Cu2MgIn2S5 (Cm, #8) by HSE06 -> calculated lowest direct bandgap 1.30 eV, mass per unit volume 4.12 g cm⁻³, E_compound − E_competing phases 19 meV atom⁻¹
HoFeO3 (Pnma, #62) by HSE06 (remark: 4f levels left out) -> calculated lowest direct bandgap 3.63 eV, calculated E_gap with SO coupling 3.62 eV; vs measured: band gap 2.07 eV (orthorhombic GdFeO3-type perovskite, powder, 300 K, UV-Vis-NIR absorption)
lithiotantite (LiTa3O8) by r2SCAN -> calculated lowest direct bandgap 4.24 eV
ordered Hg0.5Zn0.5GeAs2 (I-4, #82) by HSE06+D3 -> calculated lowest direct bandgap 0.64 eV, calculated E_gap with SO coupling 0.52 eV, mass per unit volume 6.41 g cm⁻³, E_compound − E_competing phases 24 meV atom⁻¹
MgO by HSE06 -> calculated lowest direct bandgap 6.56 eV, mass per unit volume 3.61 g cm⁻³, E_compound − E_competing phases -1504 meV atom⁻¹; vs measured: band gap 7.8 eV (magnesia), density 3.58 g/cm³ (magnesia)
As2TeSe2 (C2/m, #12) by HSE06 -> calculated lowest direct bandgap 1.13 eV
In6IrO12 (R-3) by HSE06 -> calculated lowest direct bandgap 1.91 eV
YMoN2 (P-1, #2) by r2SCAN -> calculated lowest direct bandgap 0.58 eV
Rb2NiF6 (Fm-3m, #225) by HSE06 -> calculated lowest direct bandgap 4.69 eV
KCu3P3O8F6 (C2/c) by r2SCAN+U+rVV10 -> calculated lowest direct bandgap 2.56 eV
GeO (P2_12_12_1, #19) by HSE06 -> calculated lowest direct bandgap 1.70 eV
K2C2O4 (Pbam, #55) by HSE06 -> calculated lowest direct bandgap 4.43 eV
Sn2Te3 (R-3, #148) by HSE06 -> calculated lowest direct bandgap 0.39 eV
langasite-type Ba3Zn3(TeO6)(PO4)2 by HSE06 -> calculated lowest direct bandgap 5.12 eV, calculated E_gap with SO coupling 5.05 eV, mass per unit volume 5.09 g cm⁻³, E_compound − E_competing phases -22 meV atom⁻¹
ZrSnO4 (P2/c, #13) by HSE06 -> calculated lowest direct bandgap 5.42 eV
ScInO3 (R-3, #148) by HSE06 -> calculated lowest direct bandgap 5.13 eV, mass per unit volume 5.68 g cm⁻³, E_compound − E_competing phases 39 meV atom⁻¹
CdGa4Sb4Se (R3m, #160) by HSE06+D3 -> calculated lowest direct bandgap 0.95 eV, calculated E_gap with SO coupling 0.72 eV, mass per unit volume 5.74 g cm⁻³, E_compound − E_competing phases 8 meV atom⁻¹
SrSn3O4 (P-62c, #190) by HSEsol -> calculated lowest direct bandgap 2.19 eV, calculated E_gap with SO coupling 2.18 eV, mass per unit volume 6.04 g cm⁻³, E_compound − E_competing phases 95 meV atom⁻¹
Hg2CdTe2S (Cmc2_1, #36) by HSE06 -> calculated lowest direct bandgap 0.66 eV
Sr3ScRhO6 (R-3c, #167) by HSE06 -> calculated lowest direct bandgap 4.28 eV
tetragonal perovskite TiSnO3 (P4mm) by HSE06 -> calculated lowest direct bandgap 3.34 eV, calculated E_gap with SO coupling 2.32 eV, mass per unit volume 5.28 g cm⁻³, E_compound − E_competing phases 106 meV atom⁻¹; vs measured: TiSnO3 (R-3): band gap 1.82 eV (powder, diffuse reflectance)
ZnPtO3 (R-3, #148) by HSE06 -> calculated lowest direct bandgap 3.50 eV
CaTeO4 (Pbcn, #60) by r2SCANh -> calculated lowest direct bandgap 4.25 eV, calculated E_gap with SO coupling 4.25 eV, mass per unit volume 4.67 g cm⁻³, E_compound − E_competing phases -48 meV atom⁻¹
Ba2Cu7(AsO4)6 (P-1, #2) by r2SCAN+U -> calculated lowest direct bandgap 2.10 eV